Computed values

DFT-r2SCAN run on Ca6S5Se (C2/m), -2% uniaxial strain along [100] finished: largest Ca–ligand distance in the first coordination shell = 2.910 angstrom, ⟨ε_⊥⟩ = 0.487 %
BLYP run on Rb2AuI (R-3m) finished: E_f = -1.15 eV per atom
DFT-HSE06 run on Cs2SiGeH6 (Pm), on the lattice of Rb2SiGeH6 finished: calculated minimum vertical band gap = 2.933 eV
DFT-r2SCAN run on La4Sc4SeS (C2/m) finished: electronic density of states near the Fermi level (within about 0.2 eV) = 1.741 states/eV per atom
DFT-PBEsol run on Mg2Zn3Se4Te (Imm2) finished: cell volume per atom = 25.0 Å^3/atom
DFT-r2SCAN run on InGaAl2N4 (R-3m), +2% biaxial strain in the (0001) plane, other dimensions held finished: avg. NN distance r_NN = 2.124 angstrom, minimum first-shell distance around N = 2.085 angstrom, largest N–ligand distance in the first coordination shell = 2.290 angstrom
rVV10 run on Sc3VO4Br4 (Fmm2), at 3 GPa finished: cell volume per atom = 18.7 Å^3/atom
MS1 run on YPt2Ag3 (Imm2) (remark: doubtful: it includes the strain energy of another functional's geometry) finished: E_f = -0.49 eV per atom
HSE06+D3 run on AlPGeS (P3m1), on the lattice of AlPSiS finished: calculated energy band gap = 1.70 eV
MN12-SX run on 4H hexagonal silver finished: electronic density of states near the Fermi level (within about 0.2 eV) = 0.244 states/eV per atom, mean magnitude of the group velocity on the Fermi surface = 15.47 10⁵ m/s
DFT-HSE06 run on ScIn3Ga2N6 (P3m1) finished: E_f = -0.38 eV per atom
DFT-PBEsol run on Bi2RuAlO6 (R-3) finished: c13 = 87.50 GPa, c33 = 209.8 GPa, c44 = 70.59 GPa, maximum zone-centre vibrational frequency of the computational cell = 676.2 cm-1, largest on-site spin moment = 0.618 μB, VRH Poisson's ratio = 0.335
PET-MAD-S 1.6 (machine-learned potential) run on Li2CdZnSb2 (R3m) finished: c44 = 24.71 GPa, VRH Poisson's ratio = 0.232, aggregate compressional wave velocity V_P = 3.876 km/s, v_t (polycrystal) = 2.290 km/s, Θ_D (elastic) = 265.7 K
DFT-r2SCAN run on Ti3Cu4 (I4/mmm), +1% biaxial strain in the (001) plane finished: magnetic moment = 0.06 μB per atom
r2SCAN+rVV10 run on Co2C (Pnnm), -1.2% uniaxial strain along [100] finished: cell volume per atom = 8.8 Å^3/atom [measured: unstrained Co2C (Pnnm): volume 9.38 Å³/atom (diffraction)]
DFT-PBEsol run on Ni2CuIn (I4/mmm) finished: electronic density of states near the Fermi level (within about 0.2 eV) = 0.371 states/eV per atom, mean magnitude of the group velocity on the Fermi surface = 6.544 10⁵ m/s, VRH shear modulus G = 60.85 GPa, Hill-averaged Young's modulus = 162.7 GPa, c11 = 223.7 GPa, c12 = 125.2 GPa